Computed values

At the PBE+D3(BJ) level, sulfur at the iodine position (SI) in SbSeI (space group #62) (1 in 8) shows a net spin moment of the cell of 0.964 μB and a largest spin moment on one atom of 0.146 μB.
According to r²SCAN, CdMgTe2 (space group #156) has a lattice constant a of 4.604 Å and a lattice constant c of 22.56 Å.
At the GGA-PBE level, the (0001) surface of corundum-type Ti2O3 (space group R-3c) (7.0 Å film) shows a surface energy of 1.54 J/m².
At the HSE06@PBE level, a (001)-oriented rock-salt PbSe surface (18.3 Å film) shows an ionization energy of 4.63 eV.
At the GGA-PBE level, a (11-20)-oriented Sn2NaAs2 surface (space group #166) (6.1 Å film) shows a mean distance to the nearest neighbour of 2.738 Å, a distance between the film's outermost nuclei of 4.223 Å and a shortest distance between two atoms of 2.643 Å.
According to GGA-PBE, AlFeBi2O6 (space group #146) has a magnetic moment of 0.50 μB per atom.
According to GGA-PBEsol, a (010)-oriented Cu3Ni surface (space group #12) (6.3 Å film) has a surface energy of 2.09 J/m².
At the GGA-PBE level, Cr substituting for Ge in ilmenite-type ZnGeO3 (space group R-3) (25% Cr) shows a lattice constant a of 5.046 Å, a lattice constant c of 14.03 Å, a mean distance from the doped site to its 6 nearest neighbours of 1.935 Å and a change in volume per atom of -0.304 %.
At the MACE-MPA-0 (machine-learned potential) level, CsCl-type AlRh shows a volume of 13.5 Å³ per atom.
According to HSE06@PBE, HfCl4 (space group P-1) has a calculated widest gap near the Fermi level of 5.449 eV and a calculated gap between filled and empty levels of 5.449 eV.
According to LDA, the (11-20) surface of CdZnTe2 (space group P3m1) (4.4 Å film) has an ionization energy of 5.84 eV.
According to GGA-PBE, the (110) surface of HfW (space group Pm-3m) (9.3 Å film) (remark: doubtful: it includes the strain energy of another functional's geometry) has a surface energy of 2.11 J/m².
According to GGA-PBEsol, Ru2PAs (space group #26) (remark: doubtful: it includes the strain energy of another functional's geometry) has a formation energy of -0.37 eV per atom.
At the EAM (force field) level, a (110)-oriented Mo2W2Ta surface (space group #139) (4.5 Å film) shows a surface energy of 2.23 J/m².
According to GGA-PBE, GeSc2Se2Te2 (space group Imm2) has a volume of 26.7 Å³ per atom.
At the PBE+D3(BJ) level, a neutral tellurium-on-selenium antisite (TeSe) (site 1 of 4) in Mo4S3Se4Te (space group #6) (24-atom cell, from the pure elements) shows a formation energy of 0.83 eV.
According to LDA, a (11-20)-oriented PbSbAsO6 surface (space group #149) (5.1 Å film) (remark: doubtful: it includes the strain energy of another functional's geometry) has a surface energy of 0.85 J/m².
According to GGA-PBE, ZnMnTe2 (space group #160) (remark: not the ground state; doubtful: it includes the strain energy of another functional's geometry) has a formation energy of -0.19 eV per atom.
As measured, Ba3BAsO3 (P63/mmc) has a = 5.528, c = 13.606 Å (diffraction). According to GGA-PBE, Ba3BAsO3 (space group #194) has a lattice constant a of 5.564 Å and a lattice constant c of 13.97 Å.
At the GGA-PBE level, Nb2Ti2CN3 (space group #139) shows a density of states within about 0.4 eV of the Fermi level of 0.409 states/eV per atom.
At the GLLB-SC level, MoSeTe (space group C2/m) shows a calculated smallest direct gap of 1.330 eV.
At the SCAN level, a (010)-oriented CrF2 surface (space group #14) (11.6 Å film) shows a work function of 3.92 eV.
According to PW91, Heusler-type Mn3Si (remark: doubtful) has a magnetic moment of 0.27 μB per atom.
According to GGA-PBE, a (11-20)-oriented ZrHf surface (space group #187) (9.6 Å film) has a surface energy of 1.74 J/m².